[DFT-PBEsol] FeMnPtNi [P2/m] (remark: not the ground state; doubtful): magnetic moment = 1.37 Bohr magnetons per atom
[DFT (LDA)] FeCoPtRh [Pmmm]: magnetic moment = 1.11 Bohr magnetons per atom
[DFT (r2SCAN)] CoCu [P-6m2]: magnetic moment = 0.89 Bohr magnetons per atom
[PBE0] rutile-type NiF2: magnetic moment = 0.00 Bohr magnetons per atom
[DFT-PBE] HfVN2 [Pmmm], -0.75% biaxial strain in the (001) plane: magnetic moment = 0.00 Bohr magnetons per atom
[DFT (r2SCAN)] CoTl2O4 [Cmcm]: magnetic moment = 0.44 Bohr magnetons per atom
[DFT-PBE] KNaNiF4 [Fmm2], biaxial ε∥ = +1%, (110) plane: magnetic moment = 0.00 Bohr magnetons per atom
[DFT-PBEsol] KLaRu2O6 [P4/mmm], -1% biaxial strain in the (100) plane (remark: doubtful): magnetic moment = 0.00 Bohr magnetons per atom
[DFT (LDA)] AlVAs2I2 [Cm]: magnetic moment = 0.10 Bohr magnetons per atom
[DFT-PBEsol] Bi2FeGaO6 [R3]: magnetic moment = 0.50 Bohr magnetons per atom
[DFT-PBEsol] RuCo [Cm]: magnetic moment = 0.18 Bohr magnetons per atom
[PBE+U] CaP2Cr2O8 [R-3]: magnetic moment = 0.61 Bohr magnetons per atom
[DFT-PBE] FeCoNi2 [Pmma], biaxial ε∥ = +1.6%, (001) plane: magnetic moment = 1.38 Bohr magnetons per atom
[DFT-PBEsol] CrMnO4 [Cmmm], -2.25% strain along [100], no Poisson relaxation: magnetic moment = 0.15 Bohr magnetons per atom; vs experimental value: unstrained Mn0.5Cr0.5O2 (alloy, orthorhombically distorted rutile, CaCl2 type, Pnnm): saturation moment per atom = 0.107 μB
[DFT-PBE] Ni [Fm-3m], spins ferromagnetic: magnetic moment = 0.62 Bohr magnetons per atom; vs experimental value: Ni (Fm-3m): saturation moment per atom = 0.6158 μB (0 K, saturation magnetisation)
[DFT (LDA)] KFeF3 [Pm-3m] (remark: not the ground state): magnetic moment = 0.00 Bohr magnetons per atom
[DFT (r2SCAN)] Ni3Pt [Fm-3m]: magnetic moment = 0.62 Bohr magnetons per atom; vs experimental value: Ni0.75Pt0.25 (alloy): saturation moment per atom = 0.44 μB
[DFT-PBE] FeCo2NiB4 [Pm], biaxial ε∥ = -1.5%, (100) plane: magnetic moment = 0.03 Bohr magnetons per atom
[DFT-PBEsol] CoGa2 [P4/mmm], on the lattice of AgGa2: magnetic moment = 0.05 Bohr magnetons per atom
[DFT-PBE] Ta2NbMoCo8 [P3m1], +2.4% biaxial strain in the (0001) plane, other dimensions held (remark: doubtful): magnetic moment = 0.54 Bohr magnetons per atom
[DFT (r2SCAN)] Ba3SrV4O12 [Pmmm]: magnetic moment = 0.09 Bohr magnetons per atom
[rev-vdW-DF2+U] Sr4Fe4O11 [Cmmm], -3% [001] uniaxial strain: magnetic moment = 0.95 Bohr magnetons per atom
[DFT-PBE] ScMn2Pt5B2 [P4/mbm]: magnetic moment = 0.00 Bohr magnetons per atom
[DFT (LDA)] TaVS2Se2 [P3m1], constrained to the TaMoS2Se2 lattice: magnetic moment = 0.12 Bohr magnetons per atom
[DFT (r2SCAN)] Cr2OsO6 [P42/mnm]: magnetic moment = 0.00 Bohr magnetons per atom
[revPBE] Ba2FeNbO6 [P4/mmm]: magnetic moment = 0.43 Bohr magnetons per atom
[DFT-PBEsol] AlBiFe2O6 [R3], +1.5% [0001] uniaxial strain: magnetic moment = 0.00 Bohr magnetons per atom
[PW91] Ni2AsI, atomically thin sheet: magnetic moment = 0.24 Bohr magnetons per atom
[revPBE] NaCrO2 [C2/m], +3% [001] uniaxial strain: magnetic moment = 0.00 Bohr magnetons per atom
[PBE0] Hf2TiVO8 [Cm]: magnetic moment = 0.08 Bohr magnetons per atom
[DFT-PBEsol] NiPO4 [P3121]: magnetic moment = 0.50 Bohr magnetons per atom
[SCAN] Fe3Co6GeSi2 [P-3m1]: magnetic moment = 1.50 Bohr magnetons per atom